Simulation summary

Crystal; Symmetry; System; Functional; Remark; Result; experiment
In7P4As2Sb; Cm; N substituting for P (site 3 of 4), 1 in 12; DFT-r2SCAN; -; "cell length a 7.347 Å; lattice parameter b 4.243 Å; c-axis lattice parameter 24.52 Å; mean distance between the dopant and its 4 nearest neighbours 2.266 Å; per-atom volume change ΔV/V0 -2.305 %"; -
Sc2FePt; Fm-3m; neutral oxygen interstitial, 32-site supercell; DFT-r2SCAN; -; "spin polarization P close to the Fermi level -42.47 %; largest single-site spin moment (m_max) 2.405 μ_B"; -
Rb2PtTe2; C2/m; platinum-site iron, on 1 of 7 sublattice sites; DD-PBE0; doubtful: the run may have ended in a false, metastable or unconverged electronic or spin state; "calculated largest Eg near the Fermi energy 1.514 eV; calculated E_LUMO − E_HOMO 1.514 eV; net spin magnetisation per cell 4 μ_B; largest single-site spin moment (m_max) 3.407 μ_B"; -
Ca4Zn3Sn; R-3m; Au substituting for Zn (8-fold site), 1 in 12; HSE12s; -; near-Fermi-level density of states (DOS, window half-width ≈ 0.4 eV) 0.525 states/eV per atom; -
Pd2Cu3Ga8; Cmmm; gallium-site zinc (next to 4 Cu, 4 Ga and 2 Pd), on 1 of 16 sublattice sites; DFT-PBEsol; -; substitutional energy 0.08 eV; -
YNi4In; F-43m; neutral vacant indium site, 24-site supercell; DFT-PBEsol; -; near-Fermi-level density of states (DOS, window half-width ≈ 0.4 eV) 0.835 states/eV per atom; -
double perovskite Ba2YSbO6; Fm-3m; yttrium-site indium, on 1 of 4 sublattice sites; DFT-HSE06; -; "calculated largest Eg near the Fermi energy 4.597 eV; calculated E_LUMO − E_HOMO 4.597 eV"; -
A15 Nb3Pt; -; platinum-site silicon, on 1 of 8 sublattice sites; PET-OMat-S (machine-learned potential); -; substitutional energy 0.44 eV; -
Re4CrSi3; I4/mcm; -; revTPSS; -; near-Fermi-level density of states (DOS, window half-width ≈ 0.4 eV) 0.790 states/eV per atom; -
Ba2Mg4GaSn3; C222; magnesium-site aluminum (site 2 of 3), on 1 of 12 sublattice sites; DFT-PBEsol; -; near-Fermi-level density of states (DOS, window half-width ≈ 0.4 eV) 0.311 states/eV per atom; -
BaAl4O7; P63/m; -; DFT-HSE06; -; calculated energy band gap 6.44 eV; -
lanthanum aluminum germanide; P63/mmc; lanthanum-site strontium (site 1 of 2), on 1 of 12 sublattice sites; MACE-MPA-0 (machine-learned potential); -; substitutional energy 0.90 eV; -
SnGe4Si; P1; tin-site lead (next to 2 Ge and 2 Si), on 1 of 4 sublattice sites; rev-vdW-DF2; doubtful: it includes the strain energy of another functional's geometry; substitutional energy 0.62 eV; -
Ni3Ge2; Pmma; -; BEEF-vdW; -; near-Fermi-level density of states (DOS, window half-width ≈ 0.2 eV) 0.519 states/eV per atom; -
TaW3Mo2N6; P3m1; neutral N vacancy (site 3 of 6), 48-atom cell, from the pure elements; r²SCAN+D3(BJ); -; formation energy 1.41 eV; -
chalcopyrite silver aluminium diselenide; -; silver-site palladium, on 1 of 10 sublattice sites; r²SCAN+D3(BJ); -; "calculated largest Eg near the Fermi energy 0.740 eV; calculated E_LUMO − E_HOMO 0.740 eV"; undoped AgAlSe2 (I-42d): band gap 2.55 eV